First-principles data

| compound | space group | method | calculated band gap [eV] | experiment |
|---|---|---|---|---|
| MnCe3Li3Se8 | R-3m | hybrid DFT (HSE06) | 0.0 | - |
| Na6BrCl5 | C2/m | hybrid DFT (HSE06) | 6.2 | - |
| Pd9HfTe2 | P4/mmm | hybrid DFT (HSE06) | 0.0 | - |
| TiEuF6 | Fm-3m | hybrid DFT (HSE06) | 0.8 | - |
| InGdBr6 | C2 | r²SCAN+rVV10 | 3.0 | - |
| GaRuCoSi | F-43m | hybrid DFT (HSE06) | 0.0 | - |
| TiAg2Tl2Se4 | C222 | hybrid DFT (HSE06) | 1.9 | - |
| PaCu2NaCl8 | P-1 | hybrid DFT (HSE06) | 1.9 | - |
| MnRh6Sn | P4/mmm | DFT (r2SCAN) | 0.0 | - |
| Bi2YSr | R-3m | r²SCAN+rVV10 | 0.0 | - |
| Cs2CuPdO4 | Amm2 | DFT (r2SCAN) | 0.3 | - |
| Sn2Cr3Fe3Li4O16 | P1 | r²SCAN+U | 0.6 | - |
| ordered Ga0.5Al0.5Te0.5S0.5 | P3m1 | hybrid DFT (HSE06) | 1.6 | - |
| K2P3 | Fmmm | GW (G₀W₀@r²SCAN) | 1.9 | - |
| Al3ZnAc | I4mm | DFT (r2SCAN) | 0.0 | - |
| SrIBr | C2/m | r²SCAN+rVV10 | 4.5 | SrIBr (Pnma): optical gap 5.7 eV (78 K) |